Compound & Space group & System & Theory & Result & observed \\
\hline
Ga3BP4 & P-4m2 & +0.75% biaxial strain in the (001) plane & hybrid DFT (HSE06) & a-axis lattice constant 3.696 Å; cell length c 10.63 Å; mass density 3.933 g/cm³; mean NN distance 2.252 Å; d$_{min}$(Ga–first shell) 2.326 Å; first-shell Ga bond distance (max.) 2.338 Å & - \\
PdNiRh$_4$La$_2$B$_2$ & I4/mmm & +3% uniaxial strain along [001] & DFT (r2SCAN) & a-axis lattice constant 5.989 Å; cell length c 8.652 Å; mass density 9.375 g/cm³; mean NN distance 2.291 Å; d$_{min}$(Ni–first shell) 2.056 Å; first-shell Ni bond distance (max.) 2.056 Å & - \\
ZnAu$_4$Mg$_3$ & P4/mmm & - & DFT (r2SCAN) & a-axis lattice constant 3.234 Å; cell length c 13.02 Å; mass density 11.29 g/cm³; mean NN distance 2.796 Å & - \\
Al$_2$CaTe$_4$ & P4/nbm & -1% biaxial strain in the (001) plane & DFT (r2SCAN) & a-axis lattice constant 8.078 Å; cell length c 6.757 Å; mass density 4.552 g/cm³; mean NN distance 2.737 Å; d$_{min}$(Al–first shell) 2.620 Å; first-shell Al bond distance (max.) 2.646 Å & - \\
Ag$_2$PdY$_3$ & P4/mmm & - & DFT (r2SCAN) & a-axis lattice constant 3.566 Å; cell length c 10.85 Å; mass density 7.089 g/cm³; mean NN distance 3.083 Å; average distance between Ag and its 8 nearest neighbours 3.132 Å & - \\
Ga2TeS & R3m & at 2 GPa & r²SCAN+D3(BJ) & a-axis lattice constant 3.807 Å; cell length c 23.36 Å; mass density 5.084 g/cm³; mean NN distance 2.442 Å; d$_{min}$(S–first shell) 2.396 Å; first-shell S bond distance (max.) 2.396 Å & - \\
AlGa$_2$InN$_2$P$_2$ & Pm & - & DFT (r2SCAN) & a-axis lattice constant 6.235 Å; b lattice parameter 3.544 Å; cell length c 6.241 Å; mass density 4.705 g/cm³; mean NN distance 2.107 Å; ∠(a, c) of the conventional cell 108.2 ° & - \\
orthorhombic cesium lead bromide & - & +1.6% uniaxial strain along [001] & DFT (r2SCAN) & a-axis lattice constant 9.789 Å; b lattice parameter 4.600 Å; cell length c 17.21 Å; mass density 4.969 g/cm³; mean NN distance 3.117 Å; d$_{min}$(Br–first shell) 2.870 Å & CsPbBr3 (perovskite, Pnma): a = 5.874 Å (on the paper's own axes); unstrained CsPbBr3 (orthorhombic, Pnma): density 4.86 g/cm³ \\
orthorhombic tungsten diphosphide & - & -2% biaxial strain in the (001) plane & DFT (r2SCAN) & a-axis lattice constant 3.118 Å; b lattice parameter 10.95 Å; cell length c 5.059 Å; mass density 9.451 g/cm³; mean NN distance 2.251 Å; d$_{min}$(P–first shell) 2.150 Å & WP2 (orthorhombic Cmc2_1, Cmc21): a = 3.164, c = 4.98 Å (powder X-ray diffraction, on the paper's own axes); unstrained WP2 (MoP2 type, Cmc21): density 9.17 g/cm³ \\
LuCuO2 & R-3m & - & hybrid DFT (HSE06) & a-axis lattice constant 3.445 Å; cell length c 17.13 Å; mass density 7.652 g/cm³; mean NN distance 1.928 Å; average distance between Cu and its 2 nearest neighbours 1.824 Å & - \\
SnCdCu$_2$SeTe$_3$ & Cm & -3% uniaxial strain along [010] & DFT (r2SCAN) & a-axis lattice constant 8.699 Å; b lattice parameter 8.449 Å; cell length c 7.534 Å; mass density 5.992 g/cm³; mean NN distance 2.534 Å; d$_{min}$(Se–first shell) 2.418 Å & - \\
FeCr$_3$Mo$_2$ & R$\bar{3}$m & +1.5% uniaxial strain along [11-20] & DFT (r2SCAN) & a-axis lattice constant 4.690 Å; cell length c 11.83 Å; mass density 8.832 g/cm³; mean NN distance 2.488 Å; d$_{min}$(Mo–first shell) 2.748 Å; first-shell Mo bond distance (max.) 2.941 Å & - \\
CuAuSi & F$\bar{4}$3m & - & DFT (r2SCAN) & a-axis lattice constant 5.743 Å; mass density 10.12 g/cm³; mean NN distance 2.487 Å & - \\
HgCd$_2$Te$_3$ & Cmc2$_1$ & - & DFT (r2SCAN) & a-axis lattice constant 13.90 Å; b lattice parameter 8.025 Å; cell length c 7.607 Å; mass density 6.326 g/cm³; mean NN distance 2.839 Å & - \\
Bi$_2$SnGaZnSb & Imm2 & - & DFT (r2SCAN) & a-axis lattice constant 4.507 Å; b lattice parameter 4.565 Å; cell length c 19.13 Å; mass density 6.696 g/cm³; mean NN distance 2.730 Å; average distance between Sb and its 4 nearest neighbours 2.665 Å & - \\
PdTi$_5$ & Cmmm & - & DFT (r2SCAN) & a-axis lattice constant 4.409 Å; b lattice parameter 13.82 Å; cell length c 3.242 Å; mass density 5.811 g/cm³; mean NN distance 2.730 Å; d$_{min}$(Pd–first shell) 2.715 Å & - \\
GaAl$_3$P$_2$As$_2$ & Amm2 & +1.6% uniaxial strain along [100] & DFT (r2SCAN) & a-axis lattice constant 4.005 Å; b lattice parameter 7.879 Å; cell length c 11.06 Å; mass density 3.449 g/cm³; mean NN distance 2.403 Å; d$_{min}$(P–first shell) 2.385 Å & - \\
Fe$_2$Y$_2$CSi$_2$ & C2/m & - & DFT (r2SCAN) & a-axis lattice constant 10.53 Å; b lattice parameter 3.913 Å; cell length c 6.734 Å; mass density 5.546 g/cm³; mean NN distance 2.140 Å; ∠(a, c) of the conventional cell 129.5 ° & - \\
Sn6STe5 & P-3m1 & at 1 GPa & DFT (r2SCAN) & a-axis lattice constant 4.410 Å; cell length c 21.56 Å; mass density 6.321 g/cm³; mean NN distance 3.100 Å; d$_{min}$(Te–first shell) 3.150 Å; first-shell Te bond distance (max.) 3.155 Å & - \\
HgZnS2 & Cm & - & DFT (r2SCAN) & a-axis lattice constant 13.21 Å; b lattice parameter 3.960 Å; cell length c 6.979 Å; mass density 6.086 g/cm³; mean NN distance 2.389 Å; ∠(a, c) of the conventional cell 99.41 ° & - \\
strontiofluorite (strontium fluoride) & - & - & DFT (r2SCAN) & a-axis lattice constant 5.797 Å; mass density 4.283 g/cm³; mean NN distance 2.510 Å; d$_{min}$(Sr–first shell) 2.510 Å; first-shell Sr bond distance (max.) 2.510 Å & a = 5.798 Å (298 K), density 4.24 g/cm³ (fluorite) \\
IrNaK$_2$H$_6$ & Fm$\bar{3}$m & - & DFT (r2SCAN) & a-axis lattice constant 8.020 Å; mass density 3.855 g/cm³; mean NN distance 1.981 Å; average distance between K and its 12 nearest neighbours 2.854 Å & - \\
CsK2ScP2O8 & P-3m1 & +2.4% uniaxial strain along [11-20] & DFT (r2SCAN) & a-axis lattice constant 5.523 Å; cell length c 7.775 Å; mass density 3.557 g/cm³; mean NN distance 1.861 Å; d$_{min}$(Sc–first shell) 2.085 Å; first-shell Sc bond distance (max.) 2.122 Å & unstrained CsK2ScP2O8 (glaserite type, P-3m1): a = 5.484, c = 7.916 Å \\
zinc-blende ZnSe & F-43m & - & DFT (r2SCAN) & a-axis lattice constant 5.665 Å; mass density 5.273 g/cm³; mean NN distance 2.453 Å; average distance between Zn and its 4 nearest neighbours 2.453 Å & a = 5.667 Å (zinc blende, 300 K), density 5.26 g/cm³ (cubic) \\
GaInBP$_3$ & P6$_3$mc & -1% biaxial strain in the (0001) plane & DFT (r2SCAN) & a-axis lattice constant 3.690 Å; cell length c 19.04 Å; mass density 4.266 g/cm³; mean NN distance 2.206 Å; d$_{min}$(Ga–first shell) 2.309 Å; first-shell Ga bond distance (max.) 2.309 Å & - \\
Al$_2$Te$_2$ClBr & Cm & - & HSE06+D3 & a-axis lattice constant 15.36 Å; b lattice parameter 4.064 Å; cell length c 6.520 Å; mass density 3.467 g/cm³; mean NN distance 2.337 Å; ∠(a, c) of the conventional cell 92.08 ° & - \\
Al$_2$In$_3$P$_2$Sb$_3$ & R3m & - & DFT (r2SCAN) & a-axis lattice constant 4.320 Å; cell length c 53.63 Å; mass density 4.745 g/cm³; mean NN distance 2.607 Å & - \\
Cd$_2$OS & Cm & - & DFT (r2SCAN) & a-axis lattice constant 12.88 Å; b lattice parameter 3.899 Å; cell length c 6.564 Å; mass density 5.636 g/cm³; mean NN distance 2.276 Å; ∠(a, c) of the conventional cell 102.6 ° & - \\
Pd$_3$Si$_2$ & R$\bar{3}$m & -2.4% biaxial strain in the (0001) plane & DFT (r2SCAN) & a-axis lattice constant 2.819 Å; cell length c 30.20 Å; mass density 8.996 g/cm³; mean NN distance 2.476 Å; d$_{min}$(Pd–first shell) 2.450 Å; first-shell Pd bond distance (max.) 2.819 Å & - \\
Pt$_3$Ba & R$\bar{3}$m & - & DFT (r2SCAN) & a-axis lattice constant 4.575 Å; cell length c 16.30 Å; mass density 12.18 g/cm³; mean NN distance 2.733 Å & - \\
double perovskite Ba2MgWO6 & Fm-3m & - & DFT (PBEsol) & a-axis lattice constant 8.072 Å; mass density 7.311 g/cm³; mean NN distance 2.135 Å & a = 8.101 Å (single crystal, 100 K, single-crystal X-ray diffraction) \\
GaIn$_5$P$_5$As & P3m1 & - & DFT (r2SCAN) & a-axis lattice constant 4.147 Å; cell length c 20.36 Å; mass density 4.783 g/cm³; mean NN distance 2.515 Å & - \\